DFT results

- Al3 N4 Sc1 (space group P3m1): DFT (LDA) average high-frequency dielectric constant 5.306, n_∞ (orientational average) 2.303, optical anisotropy Δn (n_e − n_o) -0.009
- CdI2-type NiO₂, -1.5% biaxial strain in the (0001) plane: PBE+D3(BJ) (remark: doubtful) average high-frequency dielectric constant 12.30
- Ca2NCl (space group R-3m): DFT (r2SCAN) average high-frequency dielectric constant 4.306
- Pb2ZrTiO6 (space group Pmm2): DFT-PBEsol average high-frequency dielectric constant 6.536, n_∞ (orientational average) 2.557 [experiment: PbZr0.5Ti0.5O3 (alloy, P4mm): refractive index 2.54 (film, ellipsometry at 633 nm); PbZr0.5Ti0.5O3 (perovskite, P4mm): electronic permittivity 5.64 (film, spectroscopic ellipsometry)]
- S3 Se1 Zn4 (space group P4̄3m): PBEsol+D3(BJ) average high-frequency dielectric constant 6.441, n_∞ (orientational average) 2.538, optical anisotropy Δn (n_e − n_o) 0.000
- wurtzite GaN (space group P63mc): DFT-PBEsol average high-frequency dielectric constant 5.701, n_∞ (orientational average) 2.388, optical anisotropy Δn (n_e − n_o) 0.038 [experiment: electronic permittivity 5.35 (hexagonal, 298 K), refractive index 2.5 (wurtzite, 298 K, near band gap energy)]
- AlN (space group F-43m): PBE+D4 average high-frequency dielectric constant 4.574, n_∞ (orientational average) 2.139, optical anisotropy Δn (n_e − n_o) 0.000 [experiment: electronic permittivity 4.2 (zinc blende); AlN (wurtzite, P63mc): refractive index 2.15 (300 K, infrared)]
- cinnabar-type HgSe, +1.5% biaxial strain in the (10-10) plane: DFT-PBEsol (remark: doubtful) average high-frequency dielectric constant 13.39, n_∞ (orientational average) 3.659 [experiment: unstrained HgSe (F-43m): refractive index 3.46 (at 589 nm); unstrained HgSe (zincblende, F-43m): electronic permittivity 15.9]
- Bi1 Mg2 Rb2 Sb1 (space group P4mm): DFT-PBE (remark: doubtful) average high-frequency dielectric constant 9.327
- B1 LiCl, +3% biaxial strain in the (111) plane: DFT-PBEsol average high-frequency dielectric constant 3.025, n_∞ (orientational average) 1.739, optical anisotropy Δn (n_e − n_o) -0.003, lowest zone-centre optic mode frequency (negative when imaginary) 174.7 cm-1 [experiment: unstrained LiCl (Fm-3m): electronic permittivity 2.8 (square of refractive index), refractive index 1.662 (at 589.3 nm, immersion method)]
- Ge1 S2 (space group P4₂/nmc): PBE+D3(BJ) (remark: doubtful) average high-frequency dielectric constant 6.411, n_∞ (orientational average) 2.532 [experiment: Ge1 S2 (amorphous): refractive index 2.2 (at 589 nm)]
- RbCl (space group Pm-3m): DFT-PBE average high-frequency dielectric constant 2.587 [experiment: RbCl (Fm-3m): electronic permittivity 2.2 (low temperature)]